Simulation summary

Within MACE-MPA-0+D3(BJ) (machine-learned potential), ZrGeSi4O12 (C2, no. 5) (remark: without LO-TO splitting) is found to have a top zone-centre optical mode of 1073 cm⁻¹.
Within DFT (PBEsol), ZrTiO4 (C2/m) (-0.75% biaxial strain in the (010) plane) (remark: without LO-TO splitting) is found to have a top zone-centre optical mode of 854 cm⁻¹. In experiments on unstrained ZrTiO4 (alloy, Pbcn), the highest zone-centre phonon is 799 cm⁻¹ (Raman spectroscopy).
Within DFT (PBE), KPd2As2 (P4/mmm) (remark: without LO-TO splitting) is found to have a top zone-centre optical mode of 203 cm⁻¹.
Within DFT (PBEsol), Al2PSb (R3m, no. 160) ((11-20) biaxial strain, ε∥ = -2.4%, ε⊥ = 0) (remark: without LO-TO splitting) is found to have a top zone-centre optical mode of 441 cm⁻¹.
Within DFT (PBE), YScN2 (C2/m, no. 12) (remark: without LO-TO splitting) is found to have a top zone-centre optical mode of 596 cm⁻¹.
NbP (I41md) (-1% uniaxial strain along [110]) was studied in WC (remark: without LO-TO splitting), where its top zone-centre optical mode equals 393 cm⁻¹. When unstrained NbP (non-centrosymmetric body-centred tetragonal (NbAs type), I41md) is measured, the highest zone-centre phonon is 389.2 cm⁻¹ (single crystal, 300 K, polarized micro-Raman).
CdHgSe2 (P3m1, no. 156) (at the lattice parameters of HgZnSe2) was studied in PBE+D3 (remark: without LO-TO splitting), where its top zone-centre optical mode equals 230 cm⁻¹.
Within rigid-ion Morse (force field), K2NiF4-type SnSr2O4 (I4/mmm, no. 139) ((100) biaxial strain, ε∥ = +2.4%, ε⊥ = 0) (remark: without LO-TO splitting) is found to have a top zone-centre optical mode of 737 cm⁻¹.
Within DFT-LDA, SnSiO4 (I41md, no. 109) (remark: without LO-TO splitting) is found to have a top zone-centre optical mode of 879 cm⁻¹.
CdBaPF (P4/nmm, no. 129) ((001) biaxial strain, ε = +1.5%) was studied in DFT-LDA (remark: without LO-TO splitting), where its top zone-centre optical mode equals 294 cm⁻¹.
Ni2PtPd (Pmmm) was studied in EAM (force field) (remark: without LO-TO splitting), where its top zone-centre optical mode equals 255 cm⁻¹.
Within r2SCAN meta-GGA, InGa2Sb3 (I-4m2) (remark: without LO-TO splitting) is found to have a top zone-centre optical mode of 215 cm⁻¹.
Within MACE-MPA-0 (machine-learned potential), HgNa2GeO4 (Pmm2, no. 25) (remark: without LO-TO splitting) is found to have a top zone-centre optical mode of 545 cm⁻¹.
TaTe2 (P63/mmc) was studied in PBE+D3(BJ) (remark: without LO-TO splitting), where its top zone-centre optical mode equals 221 cm⁻¹.
Within PET-MAD-S 1.6 (machine-learned potential), Cd3PtSe3Te (P4/mmm, no. 123) (remark: without LO-TO splitting) is found to have a top zone-centre optical mode of 175 cm⁻¹.
Within MACE-MPA-0+D3(BJ) (machine-learned potential), KTiHf2O6 (Amm2) (remark: without LO-TO splitting) is found to have a top zone-centre optical mode of 770 cm⁻¹.
BNbC2 (P63mc, no. 186) was studied in RPBE (remark: without LO-TO splitting), where its top zone-centre optical mode equals 835 cm⁻¹.
BiLiSe3 (R-3c, no. 167) was studied in DFT (PBE) (remark: without LO-TO splitting), where its top zone-centre optical mode equals 386 cm⁻¹.
Within PBE+D3(BJ), GaInS2 (P-6m2, no. 187) ((0001) biaxial strain, ε = +4.5%) (remark: without LO-TO splitting) is found to have a top zone-centre optical mode of 302 cm⁻¹.
Fe2Pt3Ni3 (P4mm) was studied in PET-OMat-S (machine-learned potential) (remark: without LO-TO splitting), where its top zone-centre optical mode equals 250 cm⁻¹.
Within SevenNet-0 (machine-learned potential), CuLi3 (Pm-3m, no. 221) (remark: without LO-TO splitting) is found to have a top zone-centre optical mode of 369 cm⁻¹.
Nb2C (P-3m1, no. 164) ((0001) biaxial strain, ε = -0.5%) was studied in DFT (PBE) (remark: without LO-TO splitting), where its top zone-centre optical mode equals 612 cm⁻¹.
GaAuLi2 (F-43m, no. 216) was studied in DFT (PBE) (remark: without LO-TO splitting), where its top zone-centre optical mode equals 380 cm⁻¹.
InSc2N3 (P4/mmm, no. 123) was studied in r2SCAN meta-GGA (remark: without LO-TO splitting), where its top zone-centre optical mode equals 638 cm⁻¹.
purple plague (AuAl2) (Fm-3m) (+1.6% uniaxial strain along [001]) was studied in EAM (force field) (remark: without LO-TO splitting), where its top zone-centre optical mode equals 196 cm⁻¹.
In2MgSbP (P63mc, no. 186) was studied in MACE-MPA-0 (machine-learned potential) (remark: without LO-TO splitting), where its top zone-centre optical mode equals 206 cm⁻¹.
Within DFT-LDA, Pb2SSe (Amm2, no. 38) (remark: without LO-TO splitting) is found to have a top zone-centre optical mode of 204 cm⁻¹.
HfRh3 (Pm-3m) (-2.4% biaxial strain in the (001) plane) was studied in DFT (PBEsol) (remark: without LO-TO splitting), where its top zone-centre optical mode equals 226 cm⁻¹.
TiZrBa2O6 (Fm-3m, no. 225) was studied in DFT (PBE) (remark: without LO-TO splitting), where its top zone-centre optical mode equals 750 cm⁻¹.
Within DFT (PBEsol), TiCo (Pm-3m, no. 221) (remark: without LO-TO splitting) is found to have a top zone-centre optical mode of 235 cm⁻¹.
Within MACE-MPA-0 (machine-learned potential), BiInCs2F6 (Fm-3m, no. 225) (remark: without LO-TO splitting) is found to have a top zone-centre optical mode of 426 cm⁻¹.
NbRb3O8 (I-42m, no. 121) (at the lattice parameters of K3NbO8) was studied in DFT (PBE) (remark: without LO-TO splitting), where its top zone-centre optical mode equals 893 cm⁻¹. In the lab, unstrained NbRb3O8 (I-42m) shows a highest zone-centre phonon of 838 cm⁻¹ (powder, Raman).